{"compound": "tetragonal Hf₂ZnCu", "space_group": "P4/mmm", "method": "r2SCAN", "density [g/cm^3]": 11.73, "mean nearest-neighbor separation [Å]": 2.805, "a [Å]": 3.233, "lattice constant c [Å]": 6.577, "average nearest-neighbor distance at the 14-coordinate Zn site [Å]": 3.016}
{"compound": "rhombohedral ordered Cd₀.₂₅Hg₀.₇₅Te", "space_group": "R3m", "system": "P = 1.5 GPa", "method": "Stillinger-Weber (force field)", "frequency of the lowest Γ-point optical mode (negative values denote imaginary frequencies) [1/cm]": 27.25}
{"compound": "tetragonal RhPt₂Pd", "space_group": "P4/mmm", "method": "r2SCAN-L", "calculated bandgap [eV]": 0.0}
{"compound": "hcp Zr", "method": "PBEsol", "bulk resistivity at room temperature [uOhm cm]": 50, "lab value": "resistivity = 41.7 μΩ cm (hexagonal)"}
{"compound": "hexagonal Ta₂Nb₂VN₅", "space_group": "P-6m2", "method": "PET-OMat-S (machine-learned potential)", "elastic stiffness c44 [GPa]": 179.7, "Poisson's ratio (Voigt–Reuss–Hill average)": 0.232, "isotropic aggregate V_P [km s⁻¹]": 7.600, "polycrystalline transverse sound velocity [km s⁻¹]": 4.490, "Θ_D (elastic) [K]": 674.5}
{"compound": "LaNi4Zn2", "space_group": "I4/mmm", "method": "PBEsol", "enthalpy of formation [eV/atom]": -0.2}
{"compound": "tetragonal ordered MgGe₀.₅Si₀.₅N₂", "space_group": "I-4", "method": "r2SCAN+D3(BJ)-ATM", "remark": "without LO-TO splitting", "highest-frequency Γ mode without LO–TO splitting [1/cm]": 833}
{"compound": "SrCaOTe", "space_group": "P63mc", "method": "SevenNet-l3i5 (machine-learned potential)", "elastic stiffness c44 [GPa]": 18.16, "Poisson's ratio (Voigt–Reuss–Hill average)": 0.341, "isotropic aggregate V_P [km s⁻¹]": 3.945, "polycrystalline transverse sound velocity [km s⁻¹]": 1.940, "Θ_D (elastic) [K]": 211.4}
{"compound": "orthorhombic Sc₅SbBi₄", "space_group": "Immm", "method": "optB86b-vdW", "remark": "doubtful: it includes the strain energy of another functional's geometry", "enthalpy of formation [eV/atom]": -0.8}
{"compound": "Ti3S2Te4", "space_group": "P3m1", "system": "at 4 GPa", "method": "rVV10", "remark": "doubtful: the average over energy may be far from the value at the Fermi level itself, and can even change the other way", "density of states within about 0.2 eV of the Fermi energy [states/eV per atom]": 0.488}
{"compound": "trigonal Zr₃S₂Se₄", "space_group": "P3m1", "method": "rVV10", "mean atomic volume [Å³/atom]": 25}
{"compound": "W2TiSi2C5", "space_group": "P3m1", "method": "PBEsol", "density of states within about 0.2 eV of the Fermi energy [states/eV per atom]": 0.493}
{"compound": "orthorhombic ordered Sn₀.₅Si₂Ge₁.₅C", "space_group": "Imm2", "method": "PET-MAD-S 1.6 (machine-learned potential)", "mean atomic volume [Å³/atom]": 17}
{"compound": "monoclinic Cu₂HgIn₂Se₃S₂", "space_group": "Cm", "method": "HISS", "mean atomic volume [Å³/atom]": 24}
{"compound": "monoclinic Gd₂O₃", "method": "PBEsol", "density [g/cm^3]": 8.518, "mean nearest-neighbor separation [Å]": 2.258, "a [Å]": 14.00, "lattice parameter b [Å]": 3.541, "lattice constant c [Å]": 8.689, "conventional unit cell angle β [°]": 100.1, "lab value": "density = 8220 kg/m³ (monoclinic), a = 14.06, b = 3.572, c = 8.75 Å (powder X-ray diffraction, on the paper's own axes)"}
{"compound": "tetragonal ordered Hf₂.₅Ti₀.₅Fe₂Ni", "space_group": "I4/mmm", "method": "PBEsol", "enthalpy of formation [eV/atom]": -0.4}